Computed values

When monoclinic MoO<sub>3</sub>H<sub>2</sub> (Cc) is calculated with r2SCAN+D4, the largest local moment is 0.87 μ_B, the magnetic polarization J is 0.00 T and the E(lowest non-FM order) − E(FM) is -169 meV per magnetic atom.

When Gd2MgSn2 (P4/mbm) is calculated with DFT (r2SCAN), the largest local moment is 7.21 μ_B, the magnetic polarization J is 0.00 T, the Fermi-level spin polarization magnitude is 0.0 % and the E(lowest non-FM order) − E(FM) is -32 meV per magnetic atom.

We ran r2SCAN+D4 on LiIr2O3(OH)3 (Cm) and found that its largest local moment is 0.43 μ_B, its magnetic polarization J is 0.21 T and its E(lowest non-FM order) − E(FM) is 3 meV per magnetic atom.

We ran DFT (r2SCAN) on FeVF6 (R-3) and found that its largest local moment is 3.96 μ_B, its magnetic polarization J is 0.35 T and its E(lowest non-FM order) − E(FM) is 31.7 meV per magnetic atom.

We ran r2SCAN+U on trigonal Nb<sub>2</sub>Co<sub>2</sub>Ba<sub>5</sub>O<sub>14</sub> (P-3m1) and found that its largest local moment is 2.92 μ_B, its magnetic polarization J is 0.00 T and its E(lowest non-FM order) − E(FM) is -15 meV per magnetic atom.

When MnWO4 (P2/c) is measured, the ordered moment is 4.6 μB (for Mn, at a low temperature, by neutron powder diffraction, on a polycrystal). We ran DFT (PBE) on wolframite-type manganese tungstate and found that its largest local moment is 3.96 μ_B, its magnetic polarization J is 0.00 T and its E(lowest non-FM order) − E(FM) is -37 meV per magnetic atom.

When tetragonal FeMnRbF<sub>6</sub> (P4/nmm) is calculated with r2SCAN+U, the largest local moment is 4.13 μ_B, the magnetic polarization J is 0.00 T and the E(lowest non-FM order) − E(FM) is -113 meV per magnetic atom.

We ran DFT (PBE) on tetragonal Pt<sub>3</sub>MnSi (P4/nmm) and found that its largest local moment is 3.68 μ_B, its magnetic polarization J is 0.00 T, its Fermi-level spin polarization magnitude is 0.0 % and its E(lowest non-FM order) − E(FM) is -233 meV per magnetic atom.

We ran r2SCAN+U on monoclinic Mo<sub>4</sub>Li<sub>3</sub>O<sub>8</sub> (C2) and found that its largest local moment is 1.70 μ_B and its magnetic polarization J is 0.00 T.

We ran DFT (r2SCAN) on rhombohedral FeAgS<sub>2</sub> (R3m) and found that its largest local moment is 3.37 μ_B and its magnetic polarization J is 0.00 T.

When SrBi2O4Cl (P4/mmm) is calculated with r2SCAN+rVV10 (remark: the magnetic order is undecided), the largest local moment is 0.23 μ_B, the magnetic polarization J is 0.08 T, the Fermi-level spin polarization magnitude is 84 % and the E(lowest non-FM order) − E(FM) is 0.0 meV per magnetic atom.

When orthorhombic NiCo<sub>2</sub>ZrB<sub>2</sub> (Cmmm) is calculated with DFT (r2SCAN) (remark: the magnetic order is undecided), the largest local moment is 0.11 μ_B, the magnetic polarization J is 0.06 T, the Fermi-level spin polarization magnitude is 17 % and the E(lowest non-FM order) − E(FM) is 1 meV per magnetic atom.

When tetragonal Mn<sub>2</sub>RbAsPo (P4/nmm) is calculated with DFT (r2SCAN), the largest local moment is 4.18 μ_B, the magnetic polarization J is 0.00 T, the Fermi-level spin polarization magnitude is 0.0 % and the E(lowest non-FM order) − E(FM) is -195 meV per magnetic atom.

Experiment gives Cr2NiO4 (I41/amd) a saturation moment per atom of 0.04286 μB (distorted spinel, powder, magnetization). Experiment gives Cr2NiO4 (Fddd) an ordered moment of 1.83 μB (for Ni, 2 K, neutron powder diffraction). We ran PBE+U on tetragonal Cr<sub>2</sub>NiO<sub>4</sub> and found that its largest local moment is 2.48 μ_B, its magnetic polarization J is 0.62 T and its E(lowest non-FM order) − E(FM) is -42 meV per magnetic atom.

When Rb2CoCl4F2 (I4/mmm) is calculated with r2SCAN+rVV10 (remark: the magnetic order is undecided), the largest local moment is 0.92 μ_B and the magnetic polarization J is 0.00 T.

When Pa2UMo (Fm-3m) is calculated with DFT (PBE), the largest local moment is 1.31 μ_B, the magnetic polarization J is 0.39 T, the Fermi-level spin polarization magnitude is 30 % and the E(lowest non-FM order) − E(FM) is 65 meV per magnetic atom.